Formula; Symmetry; System; Method; Remark; ΔH_f [eV/atom]; observed
vacancy-ordered double perovskite cesium tin(IV) bromide; -; -; BLYP; -; -1.3; -
NdAlGe; I41md; -; vdW-DF3-opt2; -; -0.7; -
monoclinic chromium monosulfide; -; -; PET-OMat (a learned potential that was trained on PBE), at its own relaxed structure and not DFT's; in space group P6_3/mmc; -0.5; formation enthalpy -155.6 kJ/mol (monoclinic, 298 K)
gaspéite (nickel(II) carbonate); -; -; revPBE; -; -1.0; formation enthalpy -689.1 kJ/mol (single crystal, 298 K)
xenotime-type lutetium orthophosphate; -; -; optB88-vdW; -; -3.2; formation enthalpy -1956 kJ/mol (powder, 298.15 K, oxide-melt solution calorimetry)
cubic thallous chloride; Pm-3m; -; optB86b-vdW; -; -1.1; formation enthalpy -49.37 kcal/mol (298 K)
green phase BaYb2CuO5; -; -; r2SCAN+rVV10; -; -2.8; -
K3SbS4; Cmc21; -; r2SCAN, corrected for spin-orbit coupling; -; -1.1; -
monoclinic KEuGeS4; P21; -; HSEsol; -; -1.2; -
monoclinic lanthanum orthophosphate; -; -; DFT (PBEsol); -; -3.1; formation enthalpy -1994 kJ/mol (powder, 298 K, oxide melt solution calorimetry)
monoclinic Na2In2GeS6; Cc; -; r2SCAN+rVV10; -; -0.9; -
rock-salt CaO; Fm-3m; on the r2SCAN structure; RPA; -; -3.2; formation enthalpy -635.09 kJ/mol (lime, 298 K, calorimetry)
cubic Ni2VGa; Fm-3m; -; DFT-LDA; -; -0.3; -
orthorhombic Tm2ZnS4; Pnma; -; DFT-LDA; -; -1.8; -
Mo2N; I41/amd; -; LAK; -; -0.2; formation enthalpy -69.61 kJ/mol (powder, 298 K, combustion calorimetry)
triphylite (lithium ferrophosphate); -; -; DFT (PBE); -; -1.9; formation enthalpy -2.393 eV/atom (high-temperature drop calorimetry)
tetragonal dicalcium magnesium disilicate; P-421m; -; DFT (PBE); -; -3.0; formation enthalpy -3863 kJ/mol, or -3.336 eV/atom (akermanite, 298 K)
defect chalcopyrite CdIn2Te4; I-4; -; revTPSS; -; -0.3; -
KSbSe2; P-1; -; PBE+D3; -; -0.7; -
orthoferrite TmFeO3; -; -; PBE+D3; -; -2.5; -
Heusler Ru2HfSn; Fm-3m; -; DFT (r2SCAN); -; -0.7; -
triclinic Hg7InS6Cl5; P-1; -; PBE0; -; -0.6; -
Ca3Fe2Si3O12; Ia-3d; -; hybrid DFT (HSE06); -; -2.8; formation enthalpy -5769.1 kJ/mol, or -2.9896 eV/atom (andradite, 298 K)
pyrope garnet Mg3Al2Si3O12; -; -; B3LYP; -; -3.1; formation enthalpy -6285 kJ/mol (pyrope, 298.15 K)
cubic BaF2; Fm-3m; -; PET-MAD (a learned potential that was trained on r2SCAN), at its own relaxed structure and not DFT's; -; -4.2; formation enthalpy -1200 kJ/mol (298 K)
hexagonal In2BP3O12; P63/m; -; DFT (PBEsol); -; -2.2; -
tetragonal Tl2CdSnSe4; I-42m; -; hybrid DFT (HSE06); -; -0.5; -
NaCl-type gadolinium monoarsenide; -; -; DFT (r2SCAN); -; -1.7; formation enthalpy -74.4 kcal/mol (NaCl structure)
triclinic Cs2In2(Te4O10)(TeO3)2; P-1; -; revPBE+D3; -; -1.2; -
tetragonal ScAu2; I4/mmm; -; hybrid DFT (HSE06); -; -0.9; formation enthalpy -250.2 kJ/mol, or -0.8644 eV/atom (high-temperature direct synthesis calorimetry)
hexagonal Cs2W3O9(TeO3); P63; -; PBE+U; -; -2.1; -
trippkeite copper(II) metaarsenite; -; -; DFT (r2SCAN); -; -1.1; -